| compound | space group | system | functional | remark | result | experiment |
|---|---|---|---|---|---|---|
| monoclinic Cr₃Hf₂Ta₃C₈ (chromium hafnium tantalum carbide) | P2/m, #10 | - | HSE06 | - | net magnetization 0.47 μB/atom | - |
| TiCo7 | P-6m2 | - | MACE-MPA-0 (machine-learned potential) | - | V/N 11.3 Å3/atom | - |
| orthorhombic CaCd intermetallic | Pnma, #62 | - | GGA-PBEsol | - | V/N 28.6 Å3/atom | - |
| IrSn | Cmcm | - | GGA-PBEsol | - | average DOS within approximately ±0.4 eV of the Fermi level 0.448 states/eV per atom; energy relative to the Cmcm phase 0.55 meV per atom | - |
| monoclinic MoPtCo intermetallic | P2₁/m, #11 | - | GGA-PBEsol | - | crystal density 14.50 g/cc; mean nearest-neighbour distance 2.566 angstrom; length of lattice vector a 4.579 angstrom; b lattice parameter 4.274 angstrom; c 4.670 angstrom; lattice angle β of the conventional cell 118.7 degrees | - |
| trigonal KZnCoH₆ (potassium zinc cobalt hydride) | P312, #149 | - | r²SCAN | - | V/N 10.6 Å3/atom | - |
| orthorhombic MgHg₂Zn₂Te₅ (magnesium mercury zinc telluride) | C222₁, #20 | - | r²SCAN | - | V/N 32.3 Å3/atom | - |
| orthorhombic Co₆CuNi₅ intermetallic | Immm, #71 | - | r²SCAN | - | net magnetization 1.22 μB/atom | - |
| monoclinic HgMoO₄ (mercury molybdenum oxide) | P2/c, #13 | - | HSE06 | - | calculated Eg (direct) 3.186 eV; median optical transition energy 6.380 eV | - |
| rhombohedral MgCo₄Ga₃ intermetallic | R3̄m, #166 | - | PBEsol+DMFT | - | largest paramagnetic-state d-shell local moment at long times 0.119 μB; largest instantaneous d-shell moment m_inst 1.370 μB; quasiparticle mass enhancement 1/Z 1.462 | - |
| rhombohedral SnGe₈C | R3m, #160 | - | MACE-MPA-0 (machine-learned potential) | - | bulk modulus K 62 GPa | - |
| CoNi4Fe3 | I4/mmm | - | MACE-MPA-0 (machine-learned potential) | - | Hill-averaged shear modulus GH 94.40 GPa; Hill Young's modulus EH 244.0 GPa; highest Γ-point phonon frequency of the simulation cell 265.1 1/cm; ν_VRH 0.292; longitudinal sound velocity vl (polycrystalline) 6.164 km s⁻¹; polycrystalline transverse sound velocity 3.339 km s⁻¹ | - |
| triclinic C₁₄H₁₀N₄O₄ | P1̄, #2 | at 1.5 gigapascals | HSE06+D3 | - | V/N 9.5 Å3/atom | C14H10N4O4 (P-1) at ambient pressure: volume = 10.53 Å³/atom (298 K, diffraction) |
| trigonal Ba₂ZnO₃ (barium zinc oxide) | P3̄m1, #164 | - | rMS-RPBEl | - | V/N 17.2 Å3/atom | Ba2ZnO3 (C2/c): volume = 17.36 Å³/atom (diffraction) |
| hexagonal Xe | P6₃/mmc, #194 | at 4.5 gigapascals | LDA | - | V/N 37.7 Å3/atom | - |
| tetragonal Ru₂CuNiAl₄ intermetallic | P4mm, #99 | - | PET-OMat-S (machine-learned potential) | without LO-TO splitting | top zone-centre optical mode 372 1/cm | - |